At the TASK level, CaGeTe$_2$ (P4/mmm, no. 123) shows a calculated smallest direct gap of 0.749 eV.
At the OFR2 level, CuIn5S4Se4 (P-42m) shows a calculated smallest direct gap of 0.450 eV.
According to GW (G0W0 from r2SCAN), carbon disulfide (Cmce, no. 64) (under 4 GPa pressure) has a calculated smallest direct gap of 4.276 eV.
In experiments on unstrained Y2O3 (Ia-3), the band gap is 5.7 eV. At the GW (G0W0 from PBE) level, yttrium oxide (Pbca, no. 61) (with the lattice vectors of In$_2$O$_3$) shows a calculated smallest direct gap of 6.164 eV.
At the HSE06+D3 level, C$_3$ClBrTe$_3$ (P2$_1$/c, no. 14) (under 4 GPa pressure) shows a calculated smallest direct gap of 1.680 eV.
At the SCAN0 level, SrYCuS$_2$Se (Cmcm, no. 63) shows a calculated smallest direct gap of 3.176 eV.
At the HSE06 hybrid DFT level, In5GaP4Sb2 (Pmm2) (+1.6% biaxial strain in the (010) plane, other dimensions held) shows a calculated smallest direct gap of 0.312 eV.
At the HSE06 hybrid DFT level, SrCaNI (R3m, no. 160) shows a calculated smallest direct gap of 3.200 eV, a shear modulus (Hill average) of 29.70 GPa, a Young's modulus (Hill average) of 74.18 GPa, an energy relative to the R-3m structure of -0.25 meV/atom, a Poisson's ratio (Hill average) of 0.249 and a longitudinal speed of sound in a polycrystal of 4.451 km/s.
At the HSE06 hybrid DFT level, CsRbSn$_2$O$_3$ (R$\bar{3}$m, no. 166) ([1$\bar{1}$00]–[0001] shear strain: +1.2%) shows a calculated smallest direct gap of 1.829 eV, a hole mass (harmonic mean over directions) of 0.272 m_e, an energy relative to the unstrained cell of 0.151 meV/atom and a shear stress of 0.162 GPa.
At the HSE06+D3 level, C$_{38}$H$_{52}$N$_2$S$_2$ (P$\bar{1}$, no. 2) shows a calculated smallest direct gap of 2.571 eV.
As measured, N2 (Pa-3) has an optical gap of 8.5 eV (film, 6 K, VUV absorption). According to DD-RSH-CAM, nitrogen (C2/m, no. 12) (under 1.5 GPa pressure) has a calculated smallest direct gap of 14.51 eV.
According to r2SCANh, MgAl$_2$SnO$_6$ (P$\bar{3}$m1, no. 164) (under 1.5 GPa pressure) has a calculated smallest direct gap of 1.560 eV and a median energy of the optical transitions of 12.17 eV.
According to HSEsol, IrSiP (Pmn2$_1$, no. 31) has a calculated smallest direct gap of 1.165 eV.
At the evGW0@r2SCAN level, C$_2$H$_2$N$_2$O (Pnma, no. 62) (under 2 GPa pressure) shows a calculated smallest direct gap of 7.437 eV.
At the r2SCAN+rVV10 level, BTe (Fmm2, no. 42) ([010]–[100] shear strain: +1.12%) shows a calculated smallest direct gap of 2.640 eV.
According to r2SCAN meta-GGA, LiAgIn2Sn2Se8 (Imm2) has a calculated smallest direct gap of 0.626 eV.